DFT results

Q: What does r2SCAN meta-GGA give for VPd [P4/mmm] (on the lattice of VAu)?
A: The mean distance to the nearest neighbour is 2.778 Å and the mean distance from the Pd site to its 12 nearest neighbours is 2.824 Å.

Task: estimate the DFT-LDA result for ZnGa2O4 (zinc gallium oxide) [Cmcm].
Answer: volume 9.4 Å³ per atom

Q: What does HSE06 hybrid DFT give for NiCuAl2 [P4/mmm] (+1% biaxial strain in the (001) plane)?
A: The calculated band gap is 0.00 eV.

Q: What does OFR2 give for GeHgLi2S3Se [Cm]?
A: The volume is 21.6 Å³ per atom.

Q: What does HSE06 hybrid DFT give for Al2As2Ga3N3 [C2] (-3% equibiaxial strain in (001))?
A: The longest distance from Ga to its first shell of neighbours is 2.045 Å and the strain normal to the (001) plane is 2.645 %.

Task: estimate the evGW0@r²SCAN result for AsHgSbSr2 [Cmc21].
Answer: calculated smallest direct gap 0.349 eV

Q: What does r2SCAN meta-GGA give for CaO5Sr4 [I4/m]?
A: The volume is 16.6 Å³ per atom.

Task: estimate the HSE06 hybrid DFT result for Bi2Ge2S5 [P-3m1] (+2.4% equibiaxial strain in (0001)).
Answer: calculated band gap 0.79 eV

Q: What does HSE12s give for C2Hf3Sb [P63/mmc]?
A: The calculated band gap is 0.00 eV.

Q: What does r2SCAN meta-GGA give for Hf3O8Ti [Pmmm] (1.5 GPa)?
A: The volume is 10.2 Å³ per atom.

Q: What does PET-MAD-S 1.6+D3(BJ) (machine-learned potential) give for Pt2S3Se3Sn [P3m1]?
A: The bulk modulus is 50 GPa.

Task: estimate the r²SCAN+D3(BJ) result for S5Sn3Te [P3m1].
Answer: energy of formation -0.46 eV per atom

Q: What does r²SCAN+D3(BJ) give for TiOCl (titanium(III) oxide chloride) [Pmmn] (-0.75% uniaxial strain parallel to [010])?
A: The lattice constant a is 3.245 Å, the lattice constant b is 3.958 Å, the lattice constant c is 7.455 Å, the density is 3.445 g/cm³, the mean distance to the nearest neighbour is 2.123 Å and the shortest distance from Ti to its first shell of neighbours is 1.982 Å.
In experiments on TiOCl (Pmmn), a = 3.361, b = 3.786, c = 8.045 Å (diffraction, on the paper's own axes). In experiments on unstrained TiOCl (orthorhombic, Pmmn), the density is 3.14 g/cm³.

Q: What does DFT (PBEsol) give for HfTiPd2Ge4 [P4mm]?
A: The volume is 16.0 Å³ per atom.

Q: What does HSE06+D3(BJ) give for WHfS2Te2 [P-3m1] (on the lattice of WMoS2Te2)?
A: The density of states within about 0.4 eV of the Fermi level is 0.404 states/eV per atom.

Q: What does BLYP give for Al3Co4 [I4/mmm]?
A: The net moment is 0.65 μB per atom.